DFT results

the Au-Cu compound AuCu2 (space group I4/mmm) was studied in hybrid DFT (HSE06) (remark: doubtful: it includes the strain energy of another functional's geometry), where its E_f equals -0.04 eV atom⁻¹.

Si-site Zn in Mg2SiO4 (space group Fd-3m) (substitution level 1/8) was studied in DFT (PBEsol), where its total magnetic moment per cell equals 1.999 μB and its maximum site-projected spin moment equals 0.248 μB.

Within DFT (PBEsol), a neutral Ir-site vacancy (next to 11 Ir and 1 Nb) in Nb-Ir compound NbIr8 (space group I4/mmm) (27-atom host supercell) is found to have an electronic DOS in a window of about ±0.4 eV centered on the Fermi energy of 0.962 states/eV per atom.

Ni-site Ag in Ni3Sn-type Ni3In (dopant: Ag, 16.7%) was studied in GAM (remark: doubtful), where its electronic DOS in a window of about ±0.4 eV centered on the Fermi energy equals 1.008 states/eV per atom and its total magnetic moment per cell equals 0.000 μB.

A neutral N vacancy in Ti6N (space group P-31m) (28-atom cell, N-rich) was studied in DFT (LDA) (remark: doubtful: it includes the strain energy of another functional's geometry), where its E_f equals 5.04 eV.

The (001) surface of MgRuO4 (space group P21/c) (10.0 Å film) was studied in DFT (PBEsol), where its surface energy per unit area equals 1.12 J m-2.

Within MS-B86bl, ordered In2Te0.5S0.5 (space group C2/m) is found to have an electronic DOS in a window of about ±0.4 eV centered on the Fermi energy of 0.316 states/eV per atom.

The (010) surface of La-Ni-Al compound LaNi2Al5 (space group Immm) (film 7.0 angstroms in thickness) was studied in HSE12s+SOC, where its calculated electronic band gap equals 0.00 eV.

Within r2SCAN+D3(BJ)-ATM, the (001) surface of potassium lithium oxide (KLiO) (space group Cmce) (film 6.4 angstroms in thickness) is found to have an ionization energy of 3.98 eV.

Within DFT (r2SCAN), In-site Al (12-fold site) in Sc-Rh-In compound Sc3Rh2In4 (space group P-6) (substitution level 1/12) is found to have a cell length a of 7.730 Å, a lattice constant c of 3.436 Å, a mean dopant–neighbour distance over the 12 closest atoms of 3.022 Å and a ΔV_atom/V_atom of -1.046 %.

Within r2SCAN+SOC, the (110) surface of YPd2Sn (space group Fm-3m) (7.1 Å film) is found to have an E_vac − EF of 3.61 eV.

Experimentally, undoped TaNO (P21/c) has a band gap of 2.5 eV (approximate value). Ta-site Y in β-TaNO (substitution level 1/8) was studied in DFT (PBEsol) (remark: doubtful: this method may have relaxed the cell to another structure than the given one), where its calculated widest gap in the density of states around EF equals 1.911 eV and its calculated energy gap between occupied and unoccupied states equals 0.000 eV.

Experimentally, undoped CdSnO3 (Pnma) has a band gap of 3.0 eV (powder). Within r2SCAN0, In substituting for Sn in CdSnO3 (space group P21/m) (1 in 6) (remark: doubtful) is found to have a calculated widest gap in the density of states around EF of 1.627 eV.

Experimentally, SnGeS3 (P21/c) has a volume of 24.47 Å³/atom (diffraction). Within rev-vdW-DF2, SnGeS3 (space group P21/c) is found to have a V/N of 24.4 Å³/atom.

A (110) film of tantalum sulfide (Ta2S3) (approximately 11 Å thick, with V on the outermost Ta sites) was studied in hybrid DFT (HSE06), where its calculated direct band gap equals 0.243 eV.

Ag-site Pd in Au-Ag-Sn compound Au2AgSn (space group P4/mmm) (substitution level 1/8) was studied in DFT (PBEsol), where its substitutional energy equals -0.47 eV.

CuSbSF2 (space group Cmcm) was studied in DFT (r2SCAN), where its calculated electronic band gap equals 2.10 eV.

The (100) surface of barium niobium rhodium arsenide (BaNbRhAs2) (space group I-4m2) (film 8.2 angstroms in thickness) was studied in DFT (PBEsol), where its calculated electronic band gap equals 0.00 eV.

The (110) surface of strontium gold arsenide (SrAuAs) (space group I4_1md) (film 7.7 angstroms in thickness) was studied in HLE17, where its calculated direct band gap equals 0.649 eV.

Within hybrid DFT (HSE06), O-site S (site 1 of 2) in strontium iridium oxide (Sr3IrO6) (space group R-3) (substitution level 1/24) (remark: not the ground state) is found to have a calculated widest gap in the density of states around EF of 1.792 eV, a calculated energy gap between occupied and unoccupied states of 1.792 eV, a total magnetic moment per cell of 12 μB and a maximum site-projected spin moment of 1.484 μB.

Within hybrid DFT (HSE06), Ga-site Ge (site 3 of 4) in Ga4Al3N5P2 (space group Cm) (substitution level 1/8) is found to have a calculated energy gap between occupied and unoccupied states of 0.000 eV.

The (10-11) surface of cobalt germanide (Co5Ge3) (space group P6_3/mcm) (film 7.4 angstroms in thickness) was studied in PET-OMat-S (machine-learned potential), where its surface energy per unit area equals 1.54 J m-2.

Within vdW-DF2, Ti3Ni (space group Cmcm) is found to have an electronic DOS in a window of about ±0.2 eV centered on the Fermi energy of 1.132 states/eV per atom.

Within hybrid DFT (HSE06), lutetium scandium oxide (LuScO3) (space group P6_3/mmc) is found to have a calculated widest gap in the density of states around EF of 4.802 eV and a calculated energy gap between occupied and unoccupied states of 4.802 eV.

CaPd2GeSi(100) (space group I4mm) (film 8.4 angstroms in thickness) was studied in r2SCAN+SOC, where its electronic DOS in a window of about ±0.2 eV centered on the Fermi energy equals 0.535 states/eV per atom.

Within DFT (PBEsol), Cd-site Hg in beryllium cadmium oxide (BeCd2O3) (space group Cmc2_1) (substitution level 1/16) is found to have a substitutional energy of 1.61 eV.

The (11-20) surface of magnesium hafnium carbide (MgHf2C) (space group R3m) (film 9.8 angstroms in thickness) was studied in r2SCAN+SOC (remark: doubtful: it includes the strain energy of another functional's geometry), where its surface energy per unit area equals 2.06 J m-2.

Within PET-OMat-S (machine-learned potential), potassium niobium arsenide (K7NbAs4) (space group Pmn2_1) is found to have an E_f of -0.47 eV atom⁻¹.

Within DFT (r2SCAN), the (100) surface of Ti-Ag-In compound TiAgIn (space group C2/m) (film 7.1 angstroms in thickness) is found to have an E_vac − EF of 4.13 eV.

Within DFT (r2SCAN), the Cu-Ir-Ru-Ni compound CuIrRu8Ni6 (space group C2/m) is found to have an electronic DOS in a window of about ±0.4 eV centered on the Fermi energy of 1.262 states/eV per atom and an enthalpy of mixing ΔH_mix from the P2/m end members CuRu4Ni3 and IrRu4Ni3 of 3.153 meV per atom.

Hf2ZrIrAu2Al3(010) (space group Amm2) (film 17.5 angstroms in thickness) was studied in hybrid DFT (HSE06), where its E_vac − EF equals 3.65 eV.

the Ta-Rh-Pt compound Ta6RhPt5 (space group Immm) was studied in SCAN+rVV10, where its electronic DOS in a window of about ±0.4 eV centered on the Fermi energy equals 0.506 states/eV per atom.